crystal & space group & case & measured & method & remark & result \\
\hline
Ni₄CoMn₃ & No. 65 & +0.8% biaxial strain in the (001) plane & - & PET-OMat-S (machine-learned potential) & - & volume 11.9 Å^3/atom \\
β-MnNi & - & at 8 GPa & MnNi (β, cubic, Pm-3m) at ambient pressure: a = 2.97 Å (powder, precipitate isolated from aged Fe-Ni-Mn martensite, X-ray diffraction) & DFT (PBEsol) & - & length of lattice vector a 2.831 Å; ρ_calc 8.318 g/cm^3; mean nearest-neighbour distance 2.452 Å; d_min(Mn–first shell) 2.452 Å; maximum first-shell bond length around manganese 2.452 Å; (V − V0)/V0 -3.926 % \\
Ba3Lu2S6 & I4/mmm & - & - & PET-OMAD-S (machine-learned potential) & - & Voigt–Reuss–Hill shear modulus 13.60 GPa; E_VRH 37.37 GPa; single-crystal elastic constant C11 74.75 GPa; single-crystal elastic constant C12 50.75 GPa; single-crystal elastic constant C13 30.06 GPa; single-crystal elastic constant C33 75.54 GPa \\
4H-SiC & No. 186 & - & band gap = 3.3 eV (4H) & MS2 & - & theoretical energy gap 2.55 eV \\
Co2CS & Pmn21 & - & - & DFT (PBE) & - & D(E) averaged from about 0.2 eV below to about 0.2 eV above EF 0.762 states/eV per atom \\
SnSSe & No. 156 & +1.6% biaxial strain in the (0001) plane & - & SevenNet-0+D3(BJ) (machine-learned potential) & - & energy relative to the unstrained structure 3.948 meV atom⁻¹; avg. in-plane stress (+ = tension) 1.649 GPa \\
VPbGe₂O₇ & No. 40 & - & - & PBE+U & - & volume 14.7 Å^3/atom \\
GeC & No. 156 & -3% biaxial strain in the (0001) plane & - & GFN1-xTB (tight binding) & without LO-TO splitting & top zone-centre optical mode 702 cm⁻¹ \\
In₄ZnMgO₈ & No. 216 & - & - & BLYP & - & volume 13.9 Å^3/atom \\
Ba2SnPbO6 & P4/mmm & - & - & vdW-DF-cx & doubtful & D(E) averaged from about 0.2 eV below to about 0.2 eV above EF 0.081 states/eV per atom \\
C15 Co₂Nb & No. 227 & -0.75% biaxial strain in the (110) plane & unstrained Co2Nb (Fd-3m): volume = 12.95 Å³/atom (diffraction) & PET-MAD-S 1.6 (machine-learned potential) & - & volume 12.2 Å^3/atom \\
NbWTa₄C₆ & No. 156 & - & - & PET-OMAD-S (machine-learned potential) & - & single-crystal elastic constant C44 199.4 GPa \\
Ni₃Mn₉O₁₆ & No. 5 & - & - & PBE+U & - & net spin moment 0.11 μB/atom \\
SnHfSr₂O₆ & No. 12 & +2% biaxial strain in the (001) plane & - & DFT (PBE) & - & theoretical Eg (direct) 3.651 eV \\
NiS₃ & No. 47 & - & - & r2SCAN meta-GGA & - & D(E) averaged from about 0.2 eV below to about 0.2 eV above EF 0.464 states/eV per atom \\
Pb₈SeTe₇ & No. 12 & +1.6% uniaxial strain along [010] & - & PET-MAD-S 1.6 (machine-learned potential) & - & energy relative to the unstrained structure 0.937 meV atom⁻¹; uniaxial stress σ (positive in tension) 0.546 GPa \\
cinnabar (HgS) & No. 154 & -1% biaxial strain in the (0001) plane & - & PBE+D3(BJ) & - & energy relative to the unstrained structure 0.639 meV atom⁻¹; avg. in-plane stress (+ = tension) -0.394 GPa; mh* (harmonic average over directions) 0.981 m_e \\
SnO & - & sheet & - & DFT (PBEsol) & - & theoretical Eg (direct) 3.189 eV \\
GaIn₃Te₃Se & No. 71 & +1.6% uniaxial strain along [100] & - & PET-OMAD-S (machine-learned potential) & - & volume 27.1 Å^3/atom \\
VTc₂MnO₈ & No. 63 & - & - & PBE+U & - & volume 10.9 Å^3/atom \\
HYO₂ & No. 62 & - & - & DFT (PBEsol) & - & lowest optical phonon frequency at Γ (imaginary shown as negative) 74.55 cm⁻¹; one-third of the trace of the high-frequency dielectric tensor 3.583; mean long-wavelength refractive index 1.893 \\
TiCuO₂ & No. 166 & - & - & WC & - & lowest optical phonon frequency at Γ (imaginary shown as negative) 116.7 cm⁻¹ \\
Li2LaAl & Fm-3m & - & - & MACE-MPA-0 (machine-learned potential) & - & Voigt–Reuss–Hill shear modulus 32.54 GPa; E_VRH 80.38 GPa; single-crystal elastic constant C11 95.74 GPa; single-crystal elastic constant C12 27.99 GPa; single-crystal elastic constant C44 31.68 GPa; ν (Hill average) 0.235 \\
GeSi2O6 & C222 & +2.4% biaxial strain in the (100) plane & - & r2SCAN meta-GGA & doubtful & mh* (harmonic average over directions) 2.659 m_e \\
Y₂Tl₂S₃O & No. 6 & - & - & MACE-MPA-0 (machine-learned potential) & - & Voigt–Reuss–Hill shear modulus 16.45 GPa; E_VRH 41.88 GPa; ν (Hill average) 0.273; longitudinal acoustic velocity (polycrystalline average) 3.019 km s⁻¹; transverse sound velocity vt of the polycrystalline aggregate 1.688 km s⁻¹; Debye temperature (elastic) 191.0 K \\
BiNaF₆ & No. 225 & - & - & DFT-LDA & - & average electron effective mass 0.92 m_e \\
Al₄Ir₂Ru₂Mo & No. 156 & +3% uniaxial strain along [0001], other dimensions held & - & DFT-LDA & - & theoretical energy gap 0.00 eV \\
MgCdSe2 & P63mc & on the lattice of MgZnSe2 & - & DFT (PBE) & - & mean nearest-neighbour distance 2.520 Å; ⟨dNN⟩ (Cd site, 4-fold coordination) 2.581 Å \\
Ti₂CaBaO₆ & No. 225 & -1.5% biaxial strain in the (111) plane & - & optB88-vdW & doubtful: the result may have an error that comes from the set-up or the analysis & mh* (harmonic average over directions) 1.141 m_e \\
Si5Ge3 & P-43m & - & - & GFN1-xTB (tight binding) & - & Voigt–Reuss–Hill shear modulus 40.94 GPa; E_VRH 104.7 GPa; single-crystal elastic constant C11 119.0 GPa; single-crystal elastic constant C12 59.04 GPa; single-crystal elastic constant C44 50.44 GPa; ν (Hill average) 0.279 \\
BaCl₂ & No. 189 & - & - & DFT (PBEsol) & - & average electron effective mass 0.59 m_e \\
AgHgPtGd & No. 216 & - & - & PBEsol+U & - & net spin moment 1.81 μB/atom \\